DFT results

## CdHgSeTe [Pmm2], +1.8% shear strain between [001] and [010]
SevenNet-0 (machine-learned potential) results
energy relative to the unstrained cell: 0.453 meV/atom
shear stress: 0.240 GPa

## GeC7 [P-43m], +1% biaxial strain in the (001) plane, other dimensions held
PET-MAD-S 1.6+D3(BJ) (machine-learned potential) results
energy relative to the unstrained cell: 3.823 meV/atom
mean in-plane stress, positive in tension: 8.482 GPa

## Sn2F3I [Cmcm], +0.5% uniaxial strain along [100]
GGA-PBEsol results
hole mass (harmonic mean over directions): 0.573 m_e
energy relative to the unstrained cell: 0.085 meV/atom
uniaxial stress, positive in tension: 0.321 GPa

## wurtzite beryllium telluride
GW (G0W0@PBEsol) results
calculated band gap: 3.0 eV
expt.: BeTe (F-43m): band gap 2.8 eV (indirect)

## ZrAs [Fm-3m]
PW91 results
density of states within about 0.2 eV of the Fermi level: 0.520 states/eV per atom
mean Fermi velocity: 7.102 10⁵ m/s

## rutile tin dioxide [P42/mnm], +3.6% shear strain between [001] and [100]
rigid-ion Morse (force field) results
remark: without LO-TO splitting
highest zone-center phonon frequency: 859 cm-1
expt.: unstrained SnO2 (rutile, P42/mnm): highest zone-centre phonon 776 cm⁻¹ (B2g Raman)

## TiSn2S3Se3 [P3m1]
rev-vdW-DF2 results
density of states within about 0.2 eV of the Fermi level: 0.091 states/eV per atom

## In2Ga2PSb3 [Amm2], +2.4% biaxial strain in the (001) plane
GGA-PBE results
calculated band gap: 0.0 eV

## ordered Cd0.5Hg0.5Se [P-4m2], -0.5% biaxial strain in the (001) plane
Stillinger-Weber (force field) results
energy relative to the unstrained cell: 0.338 meV/atom
mean in-plane stress, positive in tension: -0.396 GPa

## Al6P3As2Sb [Cm]
MACE-MPA-0+D3(BJ) (machine-learned potential) results
bulk modulus: 91 GPa

## NdZnSbO [P4/nmm]
MACE-MPA-0 (machine-learned potential) results
volume: 21 Å³/atom

## TiNbVN3 [Imm2]
DFT-LDA results
net magnetic moment: 0.0 μB/atom

## YHf2Ta [Pmm2], -2.4% biaxial strain in the (001) plane, other dimensions held
GGA-PBE results
mean distance to the nearest neighbour: 3.014 Å
shortest distance from Y to its first shell of neighbours: 3.090 Å
longest distance from Y to its first shell of neighbours: 3.283 Å

## Pb2ZrTaO6 [P4/mmm], at 4 GPa
r2SCAN meta-GGA results
density of states within about 0.2 eV of the Fermi level: 0.435 states/eV per atom

## GdScO3 [Pnma], -1.5% uniaxial strain along [100]
GGA-PBE results
volume: 13 Å³/atom
expt.: unstrained GdScO3 (Pnma): volume 12.47 Å³/atom (diffraction)

## ordered MoS0.5Te1.5 [P-3m1]
DFT-LDA results
formation energy: -0.5 eV/atom